At the HSE level, a (001) film of ZrIr$_{4}$Sn$_{6}$ (roughly 10 angstroms thick, using the ordered phase's crystallographic axes, outermost tin atoms replaced by germanium) shows a theoretical E$_{g}$ of 0.00 eV.
According to r²SCAN, Ca$_{4}$Zn$_{2}$Cd$_{2}$AsP$_{3}$ (space group Pm) has a theoretical E$_{g}$ of 1.05 eV.
At the HSE level, IrPdGe$_{2}$(100) surface (space group Pmn2$_{1}$) (thickness t = 10.9 Å) shows a theoretical E$_{g}$ of 0.00 eV.
At the HSE level, the (010) surface of Sc6PAs5 (space group C2/m) (17.1 Å film) shows a theoretical E$_{g}$ of 0.00 eV.
At the HSE level, Mg$_{2}$Ge$_{2}$PAs$_{3}$ (space group C2) shows a theoretical E$_{g}$ of 1.86 eV.
At the GGA-PBEsol level, the (001) surface of NiBiSe (space group P213) (9.2 Å film) shows a theoretical E$_{g}$ of 0.00 eV.
At the HSE level, a (110) film of VRu (about 13 Å thick) shows a theoretical E$_{g}$ of 0.00 eV.
At the HSE level, Cs$_{5}$HF$_{4}$ (space group I4/m) shows a theoretical E$_{g}$ of 4.51 eV.
At the PBEsol+DMFT level, Ru$_{4}$Rh$_{3}$(0001) surface (space group P6$_{3}$/m) (thickness t = 4.3 Å) shows a theoretical E$_{g}$ of 0.00 eV.
According to GGA-PBEsol, PtCu$_{6}$(10$\bar{1}$1) surface (space group R$\bar{3}$m) (thickness t = 6.9 Å) has a theoretical E$_{g}$ of 0.00 eV.
At the r²SCAN level, Co$_{3}$Ga$_{2}$SnGe (space group C2/c) shows a theoretical E$_{g}$ of 0.00 eV.
According to r²SCAN, Cs$_{2}$NaLiGe$_{2}$F$_{12}$ (space group C2) has a theoretical E$_{g}$ of 7.02 eV.
According to HSE, W$_{2}$Mo$_{13}$(001) surface (space group P$\bar{1}$) (thickness t = 12.8 Å) has a theoretical E$_{g}$ of 0.00 eV.
At the LDA level, Hf$_{2}$PtSe$_{4}$Te$_{2}$ (space group Cm) (remark: doubtful: the gap is so narrow that the bands may be crossed or inverted) shows a theoretical E$_{g}$ of 0.13 eV.
At the optPBE-vdW level, Cd$_{3}$Zn$_{2}$S$_{2}$Se$_{3}$(11$\bar{2}$0) surface (space group R3m) (thickness t = 6.1 Å) shows a theoretical E$_{g}$ of 1.64 eV.
At the HSE level, NiAlNO(101) surface (space group P4/nmm) (thickness t = 9.4 Å) shows a theoretical E$_{g}$ of 0.00 eV.
At the HSE level, the (11-20) surface of MgCd2SSe2 (space group P3m1) (9.7 Å film) shows a theoretical E$_{g}$ of 0.75 eV.
At the HSE12s level, Ca2MoWO8 (space group P2/c) shows a theoretical E$_{g}$ of 5.15 eV.
At the HSE level, VCo (space group Pm$\bar{3}$m) shows a theoretical E$_{g}$ of 0.00 eV.
According to HISS, InBiO$_{4}$(010) surface (space group Cmmm) (thickness t = 10.6 Å) has a theoretical E$_{g}$ of 1.88 eV.
When bulk YTaN2O (alloy, Pnma) is measured, the band gap is 2.1 eV (diffuse reflectance). According to HSEsol, YTaN$_{2}$O(110) surface (space group Pmc2$_{1}$) (thickness t = 12.5 Å) has a theoretical E$_{g}$ of 3.46 eV.
As measured, bulk Au2Al (phase not stated) has a band gap of 0 eV (metallic, no gap). At the r2SCAN+SOC level, Au$_{2}$Al(110) surface (space group Fm$\bar{3}$m) (thickness t = 17.0 Å) shows a theoretical E$_{g}$ of 0.00 eV.
At the HSE level, TaNbMoP$_{3}$(010) surface (space group Amm2) (thickness t = 6.5 Å) shows a theoretical E$_{g}$ of 0.00 eV.
According to r2SCAN+rVV10, a sheet of Sn$_{3}$Se$_{3}$S (space group P2$_{1}$/m) (2-layer) has a theoretical E$_{g}$ of 0.31 eV.